First-principles data

Within PBEsol0, InS₆Sr₂V in Pmm2 (under 4 GPa pressure) is found to have a calculated band gap of 1.0 eV.
the sodium lithium bismuth sulfide NaLi$_{2}$Bi$_{3}$S$_{6}$ in C2/m was studied in PBE (remark: without LO-TO splitting), where its highest zone-center phonon frequency equals 252 cm⁻¹.
Within LDA, TaNb3Co12 in Pmm2 (-3.6% uniaxial strain along [010]) is found to have a density of states within about 0.4 eV of the Fermi level of 1.115 states/eV per atom.
Sn4S5Se3 in P3m1 (-3% biaxial strain in the (0001) plane) was studied in PBE+D3(BJ), where its lattice constant a equals 3.613 Å, its lattice constant c equals 24.13 Å, its density equals 5.306 g/cm³, its mean distance to the nearest neighbour equals 2.601 Å, its shortest distance from Sn to its first shell of neighbours equals 2.565 Å and its longest distance from Sn to its first shell of neighbours equals 2.669 Å.
MnCoNi$_{6}$ intermetallic in R$\bar{3}$m was studied in PBEsol, where its density of states within about 0.2 eV of the Fermi level equals 1.358 states/eV per atom, its spin polarisation near the Fermi level equals -37.24 % and its largest spin moment on one atom equals 3.114 μB.
Na in Im-3m was studied in PBE, where its bulk modulus equals 8 GPa. Experimentally, it has a bulk modulus of 6.42 GPa.
Sr3BAsO3 in P63/mmc was studied in PBEsol, where its calculated smallest direct gap equals 1.985 eV.
Within PBE, half-Heusler HfNiSn (uniaxial strain ε = -4.5% along [111]) is found to have a lattice constant a of 6.077 Å, a density of 10.56 g/cm³, a mean distance to the nearest neighbour of 2.551 Å, a shortest distance from Ni to its first shell of neighbours of 2.544 Å, a longest distance from Ni to its first shell of neighbours of 2.660 Å and a mean transverse strain of 1.259 %. As measured, unstrained HfNiSn (AgAsMg type, F-43m) has a density of 10.5 g/cm³ (powder, X-ray density). As measured, unstrained HfNiSn (F-43m) has a = 6.083 Å (diffraction).
Within PBEsol, the lanthanum iron aluminum oxide La$_{2}$FeAlO$_{6}$ in Fm$\bar{3}$m (pressurized to 5 GPa) is found to have a net magnetic moment of 0.1 μB per atom.
the barium calcium tin oxide BaCaSn$_{2}$O$_{6}$ in P4/mmm was studied in LDA, where its calculated band gap equals 1.2 eV.
Within PBE, HfSi3C2Ge2 in P3m1 is found to have a formation energy of 0.1 eV per atom.
the manganese ruthenium cobalt silicide Mn$_{4}$Ru$_{2}$Co$_{9}$Si$_{5}$ in R$\bar{3}$m was studied in PBE, where its formation energy equals -0.4 eV per atom.
Ga$_{2}$S$_{2}$Se$_{2}$Zn in Cmm2 was studied in HSEsol, where its calculated band gap equals 2.4 eV.
Within MACE-MPA-0 (machine-learned potential), the cobalt zinc oxide CoZnO$_{2}$ in Cm is found to have a bulk modulus of 131 GPa.
the hafnium tungsten silicide HfWSi$_{2}$ in P4/mmm was studied in r²SCAN (remark: doubtful: it includes the strain energy of another functional's geometry), where its formation energy equals -0.1 eV per atom.
Within PBE+U, the vanadium zinc oxide V$_{7}$ZnO$_{12}$ in P$\bar{1}$ is found to have a lattice constant a of 6.405 Å, a lattice constant b of 6.481 Å and a lattice constant c of 6.514 Å.